When the (001) LiCoN surface [Pmma] is calculated with RPBE, the energy of hydrogen adsorption with the revised Perdew–Burke–Ernzerhof (RPBE) functional is -0.48 eV.
When NaMgP [P4/nmm] is calculated with HSE06, the calculated VBM–CBM gap is 2.4 eV.
We ran r²SCAN+rVV10 on the (111) surface of potassium plumbate (K2PbO3) [Cmc2_1] and found that its surface energy is 0.7 J/m^2.
When TbPd5Al2 [I4/mmm] is calculated with r2SCAN, the D_calc is 9.85 g/cc, the formation energy ΔE_cp relative to the most competing phases is -47 meV atom⁻¹ and the DOS at E_F is 0.23 per eV per atom.
We ran RPBE on the (110) CsCl-type SrCd surface (remark: on (110), next to Cd and Sr) and found that its dissociative chemisorption energy of H2 with fragments on neighbouring sites at the RPBE level is -0.32 eV.
When Ag2PdF4 [I4/mmm] is calculated with r²SCAN+rVV10, the modulus of elasticity in shear is 9 GPa and the E is 25 GPa.
We ran r²SCAN+rVV10 on Ba2Zn5Ge3 [Ibam] and found that its compression modulus is 61 GPa.
When the (10-10) surface of LiMgPt2Al2 [P-3m1] is calculated with r2SCAN, the surface energy is 1.2 J/m^2.
We ran r²SCAN+U on TbCrTeO6 [P-31c] (remark: 4f moments left out) and found that its magnetic moment per atom is 0.0 μB/atom.
We ran r2SCAN on BaNiSi2 [Cmcm] and found that its mean E_vac for a set of vacancies is 1.38 eV.
When the (110) HfPdCu surface [I4mm] is calculated with r2SCAN, the vacuum work function is 4.4 eV.
We ran HSE06+D3 on AsSeO4F3 [P2_12_12_1] and found that its volume per atom is 14 Å³/atom.
We ran r2SCAN on Ti2Pt3 [Cmcm] and found that its modulus of elasticity in shear is 58 GPa and its E is 159 GPa.
When the (105) Sc3Ag4Al4 surface [Immm] is calculated with r2SCAN, the surface energy is 1.3 J/m^2.
When the (102) Ag2ZnSiTe4 surface [I-4] is calculated with r2SCAN (remark: a learned potential puts a cut that couldn't be used 0.08 J/m² lower), the electron affinity (semilocal DFT) is 4.17 eV and the depth of the valence band maximum below the vacuum level in semilocal DFT is 5.26 eV.
When Rh2Al [Pnma] is calculated with r2SCAN, the magnetic moment per atom is 0.0 μB/atom.
We ran r2SCAN on the (112) Mn2AlSi surface [I4/mmm] (remark: on (112), next to Al and Mn) and found that its E_FS(H2 dissociation, adjacent fragments, r²SCAN) is -0.55 eV.
When Sc5Al [Cmcm] is calculated with r2SCAN (remark: the magnetic order is undecided), the magnetic moment per atom is 0.5 μB/atom.
When the (100) Ba2Sc2O5 surface [Pbam] is calculated with r2SCAN, the surface energy is 0.9 J/m^2.
When the (411) surface of NbPt8 [I4/mmm] is calculated with r2SCAN, the vacuum work function is 5.3 eV.
We ran r2SCAN on the (100) Fe8Zn surface [I4/mmm] and found that its surface energy is 2.2 J/m^2.
When PbGe4O9 [C2] is calculated with r2SCAN, the D_calc is 5.97 g/cc, the formation energy ΔE_cp relative to the most competing phases is 19 meV atom⁻¹ and the cohesive energy is 4.87 eV per atom. Experiment gives PbGe4O9 (otjisumeite) a density of 5.77 g/cm³ (single crystal, calculated from X-ray cell).
When the (103) LaPd2Ga2 surface [P4/nmm] is calculated with r2SCAN, the surface energy is 1.1 J/m^2.
When TiV6W5 [Immm] (compare: elements) is calculated with LDA, the DFT-LDA atomic volume is 13.86 Å³/atom, the LDA formation energy is -0.066 eV per atom and the largest magnetic moment on any atom from DFT-LDA is 0.00 Bohr magnetons.
We ran HSE06+D3 on Cs2SnSe3 [C2/m] and found that its magnetic moment per atom is 0.0 μB/atom.
We ran r2SCAN on the (12-35) surface of Ti2NbMo2 [R-3m] and found that its surface energy is 2.6 J/m^2.
We ran HSE06 on Zr7SiO16 [P1] and found that its calculated E_g (with SOC) is 5.63 eV.
When double perovskite Ba2CoWO6 is calculated with r2SCAN, the maximum atomic magnetic moment μ_max is 2.60 Bohr magnetons, the net magnetization is 0.00 T and the energy of the lowest non-ferromagnetic order relative to the ferromagnetic state is -12 meV per magnetic atom. As measured, Ba2CoWO6 (Fm-3m) has an ordered moment of 2 μB (for Co, at 2 K, by neutron diffraction, on a powder) and a saturation moment per atom of 0.21 μB (in a saturating field, 1.6 K, pulsed-field magnetization).
We ran r2SCAN on ordered Mg0.5Zn0.5Se [Pmn2_1] and found that its modulus of elasticity in shear is 23 GPa and its E is 60 GPa.
When Cs8AgCu16V7Se32 [P1] is calculated with r²SCAN+rVV10, the modulus of elasticity in shear is 10 GPa and the E is 27 GPa.
When Nb3Sb3Te4 [I-42m] is calculated with r²SCAN+rVV10, the modulus of elasticity in shear is 60 GPa and the E is 150 GPa.
We ran the study of doping limits (r²SCAN, against HSE06's band edges) on rhombohedral LaGaO3 [R-3c] and found that its E_C − E_F at the n-type doping limit is 1.24 eV and its p-type doping limit relative to the valence band maximum is 1.19 eV.